Simulation summary

| compound | symmetry | case | experiment | method | remark | result |
|---|---|---|---|---|---|---|
| Ta2N3 | Cmcm | - | - | r2SCAN | - | density ρ 12.83 g cm⁻³; energy relative to the most stable decomposition products 97 meV per atom; crystal binding energy relative to isolated atoms 7.25 eV/atom; N(EF) 0.17 per eV per atom |
| LuPtAl2 | Cmcm | - | - | PBE | - | magnetic moment 0.00 μB/atom |
| CaCu2S2 | R3m | - | - | HSE06 | - | ΔHf -1.00 eV/atom |
| K2PtS2 | P-62m | - | - | r2SCAN+rVV10 | - | density ρ 4.56 g cm⁻³; crystal binding energy relative to isolated atoms 3.85 eV/atom |
| MnCo2B | Pnma | - | - | PET-OMat, harmonic, on a structure that the potential relaxed and DFT didn't | - | lowest Γ-point optical phonon frequency from a machine-learned potential (negative if imaginary) 115 cm⁻¹; MLIP highest zone-center phonon frequency without the non-analytical correction 614 cm⁻¹; minimum phonon frequency over cell-doubling q-points with a machine-learned interatomic potential (negative values denote imaginary frequencies) 88 cm⁻¹; largest imaginary phonon frequency from a machine-learning potential (given as negative, 0 if none) 0 cm⁻¹; highest phonon frequency from a machine-learned interatomic potential 614 cm⁻¹; ⟨ωph⟩ (ML potential) 287 cm⁻¹ |
| CsCuF6 | Pnnm | - | - | r2SCAN | - | ΔHf -1.66 eV/atom |
| WCo3B2 | R-3m | - | - | r2SCAN | - | maximum local magnetic moment 0.65 μB; saturation magnetization 0.00 T; magnitude of the spin polarisation of the Fermi-level density of states 0.0 %; min(E_non-FM) − EFM -10 meV per magnetic atom |
| RaBaHf2O6 | Fm-3m | - | - | HSE06 | - | computed minimum direct band gap 5.19 eV |
| LuAsO3 | R-3 | - | - | DD-r2SCANH with spin-orbit coupling | - | computed bandgap energy 5.72 eV |
| RbCuWS4 | I-4 | - | - | r2SCAN+rVV10 | - | atomic volume 24.9 Å³/atom |
| TiPdAl | P63/mmc | - | - | r2SCAN | - | density ρ 6.54 g cm⁻³; energy relative to the most stable decomposition products -19 meV per atom; crystal binding energy relative to isolated atoms 4.82 eV/atom; N(EF) 0.65 per eV per atom |
| Cs2NaGdCl6 double perovskite | - | - | - | r2SCAN | the magnetic order is undecided | maximum local magnetic moment 6.94 μB; saturation magnetization 0.26 T; min(E_non-FM) − EFM 0.0 meV per magnetic atom |
| K2S2 | P-62m | - | - | HSEsol | - | computed bandgap energy 2.53 eV |
| V3GaN | Cmcm | - | - | r2SCAN | the magnetic order is undecided | maximum local magnetic moment 0.51 μB; saturation magnetization 0.00 T; magnitude of the spin polarisation of the Fermi-level density of states 0.0 %; min(E_non-FM) − EFM -4 meV per magnetic atom |
| LiYbF4 | I41/a | - | - | HSE06 | - | computed bandgap energy 6.68 eV |
| spinel Ge3N4 | - | - | - | r2SCAN | - | computed bandgap energy 2.68 eV |
| lanarkite-type Pb2MoO5 | - | - | - | PBE | - | magnetic moment 0.00 μB/atom |
| eta-TiNi3 | P63/mmc | - | - | PBEsol | - | magnetic moment 0.00 μB/atom |
| MgZn2N2 | P-3m1 | - | - | HSE06 | - | computed bandgap energy 1.45 eV |
| V14Se3S25 | P3 | - | - | HSE06 | - | computed minimum direct band gap 0.94 eV |
| PuNbC2 | I41/amd | - | - | r2SCAN | - | atomic volume 13.3 Å³/atom |
| LaSbF6 | Cm | - | - | PBE0 | - | computed minimum direct band gap 6.97 eV; density ρ 5.39 g cm⁻³ |
| LaScTeSe2 | Pnma | - | - | an optimally tuned hybrid (PBE-based) | - | optimally tuned short-range exact-exchange fraction 32.0 %; position variance ⟨r²⟩ − ⟨r⟩² of the tuning Wannier function 3.47 Å² |
| Li2AgFeCl6 | R-3 | - | - | r2SCAN+U | - | atomic volume 21.1 Å³/atom |
| N2S3Cl2 | P21 | - | - | r2SCAN+rVV10 | - | magnetic moment 0.00 μB/atom |
| Mn2O3 | C2/c | - | Mn2O3 (Ia-3): volume 10.48 Å³/atom (diffraction) | r2SCAN+rVV10 | - | atomic volume 10.1 Å³/atom |
| K2NbHO3 | I4mm | - | - | HSE06 | - | computed bandgap energy 2.80 eV |
| FeBe4Ga | F-43m | - | - | r2SCAN | - | maximum local magnetic moment 1.88 μB; saturation magnetization 0.00 T; magnitude of the spin polarisation of the Fermi-level density of states 0.0 %; min(E_non-FM) − EFM -156 meV per magnetic atom |
| K2AgF6 | I4/mmm | - | - | r2SCAN | - | density ρ 3.52 g cm⁻³; energy relative to the most stable decomposition products 14 meV per atom; crystal binding energy relative to isolated atoms 3.09 eV/atom |
| Li2MnO2 | P1 | - | - | r2SCAN+rVV10 | - | maximum local magnetic moment 3.60 μB; saturation magnetization 0.00 T; min(E_non-FM) − EFM -66.4 meV per magnetic atom |
| Rb2Na8O5 | I4/mmm | - | - | PBE | - | atomic volume 16.3 Å³/atom |
| inverse spinel NiFe2O4 | Imma | transition: Curie | - | r2SCAN linear response, mean field | - | TC^MFA (linear response) 1154 K |